Computed values

With MACE-MPA-0 (machine-learned potential), we obtain for hexagonal ZrN [P6₃/mmc] a bulk modulus of 226 GPa. Experiment gives ZrN (Fm-3m) a bulk modulus of 248 GPa.
With PET-OMat-S (machine-learned potential), we obtain for Ga2Al2N3P [Pm] a lowest optical phonon at the zone centre (negative if imaginary) of 130.9 cm⁻¹.
Calculations on monoclinic ordered Hf₀.₂₅Zr₀.₇₅O₂ [Pm] with GGA-PBEsol yield a formation energy of -3.57 eV/atom.
With GGA-PBEsol, we obtain for orthorhombic ordered Ca₀.₅Sr₀.₅HfO₃ [Amm2] a volume of 13.2 Å³/atom.
With MACE-MPA-0 (machine-learned potential), we obtain for Mn2SeTe [P4/mmm] (remark: not the ground state) a lowest optical phonon at the zone centre (negative if imaginary) of 31.94 cm⁻¹.
With PET-OMat-S (machine-learned potential), we obtain for orthorhombic ordered Si₀.₅Ge₀.₅ [Pmm2] (biaxially strained by +2.4% in the (001) plane) an energy relative to the unstrained cell of 10.26 meV/atom and a mean in-plane stress, positive in tension of 3.044 GPa.
With PET-OMAD-S (machine-learned potential), we obtain for trigonal GeSi₅ [P3m1] (pressurized to 3 GPa) a lowest optical phonon at the zone centre (negative if imaginary) of 72.91 cm⁻¹.
Calculations on orthorhombic ordered Sn₀.₅Ge₀.₅ [Imm2] (biaxially strained by +0.5% in the (001) plane) with vdW-DF-C09 yield a density of states within about 0.2 eV of the Fermi level of 0.058 states/eV per atom.
With GGA-PBEsol, we obtain for orthorhombic Fe₂PtNi₅ [Pmmm] (-3.6% biaxial strain in (100), no Poisson relaxation) a computed band gap of 0.00 eV.
With GGA-PBEsol, we obtain for TaWMo2N4 [P3m1] a lattice constant a of 2.992 Å, a lattice constant c of 12.31 Å, a density of 10.65 g/cm³ and a mean distance to the nearest neighbour of 1.965 Å.
With PBEsol+D3, we obtain for Cu3Si [P-6m2] a density of states within about 0.2 eV of the Fermi level of 0.324 states/eV per atom.
With GGA-PBEsol, we obtain for orthorhombic WOS [Cmmm] (+1% uniaxial strain parallel to [100]) a longest distance from S to its first shell of neighbours of 2.370 Å and a mean transverse strain of -0.239 %.